Simulation summary

Compound  Space group  System  experimental value  Method  Remark  Result
ordered Mg0.5Zn1.5GeO4  R-3m, no. 166  -  -  r2SCAN meta-GGA  -  volume 10.2 Å³/atom
MgYZnGa  F-43m, no. 216  -  -  PET-MAD-S 1.6 (machine-learned potential)  -  lowest optical phonon at the zone centre (negative if imaginary) 108.7 cm⁻¹
Cu2HgSiSe4  I-42m, no. 121  -  -  r2SCAN meta-GGA  -  volume 22.5 Å³/atom
2H-SiC  -  -4.5% uniaxial strain parallel to [0001]  unstrained SiC (cubic, F-43m): smallest direct gap 6.0 eV (300 K)  TASK  -  calculated smallest direct gap 4.719 eV
MgCdPbZnSe4  I-4, no. 82  -1% uniaxial strain parallel to [110]  -  DFT (PBEsol)  -  volume 28.2 Å³/atom
MgHf2C  P63/mmc, no. 194  -  -  PET-MAD-S 1.6 (machine-learned potential)  -  shear modulus (Hill average) 58.57 GPa; Young's modulus (Hill average) 143.4 GPa; elastic constant C11 206.0 GPa; elastic constant C12 33.86 GPa; elastic constant C13 37.78 GPa; elastic constant C33 154.8 GPa
Rb4AuBr3  Cmmm, no. 65  -  -  DFT (PBEsol)  -  shear modulus (Hill average) 6.44 GPa; Young's modulus (Hill average) 16.61 GPa; Poisson's ratio (Hill average) 0.290; longitudinal speed of sound in a polycrystal 2.330 km/s; transverse speed of sound in a polycrystal 1.267 km/s
Al4NP3  Amm2, no. 38  external pressure of 12 GPa  -  GFN1-xTB (tight binding)  -  volume 17.1 Å³/atom
ordered CdBeS1.5Se0.5  Amm2, no. 38  -  -  r2SCAN meta-GGA  -  hole mass (harmonic mean over directions) 0.460 m_e; highest zone-centre vibration of the computed cell 526.4 cm⁻¹
In5Al2As7  R3m  -  -  CAM-B3LYP  -  calculated band gap 3.09 eV
Th3P4-type Hf3N4  -  +1.5% uniaxial strain parallel to [110]  unstrained Hf3N4 (I-43d): volume 10.75 Å³/atom (diffraction)  PET-OMAD-S (machine-learned potential)  -  volume 10.5 Å³/atom
In2Al5As6Sb  R3m, no. 160  -2.25% (0001) biaxial strain  -  DFT (PBEsol)  -  energy relative to the unstrained cell 9.932 meV/atom; mean in-plane stress, positive in tension -2.995 GPa
RbScGeCl6  P312  -2.25% biaxial strain in the (10-10) plane, other dimensions held  -  MACE-MPA-0 (machine-learned potential)  without LO-TO splitting  top optical phonon 289 cm-1
Hf2Zr8CuAu  I4/mmm, no. 139  -  -  SOGGA  -  density of states within about 0.4 eV of the Fermi level 1.075 states/eV per atom; energy of mixing from HfZr4Cu and HfZr4Au in the P4/mmm structure 4.715 meV/atom
LiZr3  Cmcm, no. 63  -  -  r2SCAN meta-GGA  without LO-TO splitting  top optical phonon 350 cm-1
Ba2RhPd  R3m, no. 160  +2.25% uniaxial strain parallel to [1-100]  -  HSE06 hybrid DFT  -  density of states within about 0.2 eV of the Fermi level 0.498 states/eV per atom; mean Fermi velocity 3.519 10⁵ m/s; energy relative to the unstrained cell 2.515 meV/atom; uniaxial stress, positive in tension 0.926 GPa